Cd3Hg3Se2Te4 (Cm)
functional: DFT-PBEsol
atomic volume: 32.3 Å^3/atom

rock-salt KF, (111) in-plane biaxial strain of -0.8%
functional: PET-OMAD-S (machine-learned potential)
atomic volume: 18.5 Å^3/atom
measured: unstrained KF (Fm-3m): volume = 19.11 Å³/atom (diffraction)

Sr$_6$SiGeO$_2$ (Imm2), external pressure of 1.5 GPa
functional: DFT-r2SCAN
atomic volume: 24.9 Å^3/atom

Tl$_2$Ba$_2$O$_5$ (Ima2), (001) in-plane biaxial strain of +1.2%
functional: DFT-HSE06
atomic volume: 18.3 Å^3/atom
measured: unstrained Tl2Ba2O5 (Pnma): volume = 18.17 Å³/atom (diffraction)

HgMg$_3$Te$_4$ (Cmmm)
functional: DFT-PBEsol
atomic volume: 26.5 Å^3/atom

SnPb$_2$MgTe$_3$S (Pm)
functional: PET-OMat-S (machine-learned potential)
atomic volume: 31.7 Å^3/atom

In$_4$GaAs$_3$P$_2$ (R3m)
functional: vdW-DF2
atomic volume: 29.6 Å^3/atom

AgCuAl2O4 (P-6m2)
functional: DFT-r2SCAN
atomic volume: 10.5 Å^3/atom

AgPdHf$_2$ (Fm$\bar{3}$m)
functional: DFT-PBEsol
atomic volume: 18.3 Å^3/atom

Mg$_2$SeTe (R$\bar{3}$m)
functional: PET-OMat-S (machine-learned potential)
atomic volume: 23.8 Å^3/atom

Mg$_3$BaS$_4$ (P6$_3$/mmc)
functional: DFT-r2SCAN
atomic volume: 20.7 Å^3/atom

PdTe$_5$ (P2/m)
functional: DFT-PBEsol
atomic volume: 27.7 Å^3/atom

Zn$_3$Ba$_2$ (C2/m)
functional: DFT-r2SCAN
atomic volume: 29.8 Å^3/atom

Y2CuAu (Fm-3m)
functional: rSCAN
atomic volume: 22.0 Å^3/atom

CuRh2Pt (I-4m2)
functional: SevenNet-l3i5 (machine-learned potential)
atomic volume: 14.2 Å^3/atom

TaP$_2$ (Immm)
functional: DFT-HSE06
atomic volume: 15.9 Å^3/atom

kagome FeGe, uniaxially strained by -3.6% along [1$\bar{1}$00]
functional: DFT-r2SCAN
atomic volume: 14.5 Å^3/atom
measured: unstrained FeGe (P213): volume = 12.89 Å³/atom (diffraction)

B$_3$N$_2$P (I$\bar{4}$m2), external pressure of 6 GPa
functional: DFT (LDA)
atomic volume: 7.3 Å^3/atom

Cs3F2Cl (P-3m1)
functional: PET-MAD-S 1.6 (machine-learned potential)
atomic volume: 31.5 Å^3/atom

SnCo$_2$Mn (Fm$\bar{3}$m), (001) in-plane biaxial strain of -3%
functional: DFT-HSE06
remark: doubtful
atomic volume: 14.5 Å^3/atom
measured: unstrained SnCo2Mn (Fm-3m): volume = 13.57 Å³/atom (diffraction)

AlRuZr (P$\bar{6}$2m)
functional: PET-OMat-S (machine-learned potential)
atomic volume: 17.2 Å^3/atom

V$_8$SiGe$_3$ (P422)
functional: DFT-PBEsol
atomic volume: 13.5 Å^3/atom

Ta2Li (P21/m), at 5 GPa
functional: DFT-HSE06
atomic volume: 16.8 Å^3/atom

MnLa$_3$Sb (P4mm)
functional: MACE-MPA-0 (machine-learned potential)
atomic volume: 28.6 Å^3/atom

TiSc$_2$N$_3$ (Immm)
functional: rMS-RPBEl
atomic volume: 10.9 Å^3/atom

AlGa$_2$InP$_4$ (P$\bar{4}$2m), (001) in-plane biaxial strain of +1%
functional: DFT-r2SCAN
atomic volume: 21.8 Å^3/atom

TiO$_2$-II, (001) in-plane biaxial strain of -1%
functional: GFN1-xTB (tight binding)
atomic volume: 9.0 Å^3/atom
measured: unstrained TiO2 (P42/mnm): volume = 10.41 Å³/atom (diffraction)

Cu$_4$Au (I4/m)
functional: PET-OMat-S (machine-learned potential)
atomic volume: 13.1 Å^3/atom

HfPdGa (P-6m2)
functional: PET-OMat-S (machine-learned potential)
atomic volume: 17.2 Å^3/atom
measured: HfPdGa (P-62c): volume = 16.99 Å³/atom (293 K, diffraction)

Ga3AlAs2Sb2 (Pmm2)
functional: DFT-PBEsol
atomic volume: 25.7 Å^3/atom

8H-SiC
functional: DFT-HSE06
atomic volume: 10.3 Å^3/atom
measured: volume = 10.34 Å³/atom (8-layer polytype, diffraction)

ZrLiCsF$_6$ (P312)
functional: DFT-r2SCAN
atomic volume: 18.6 Å^3/atom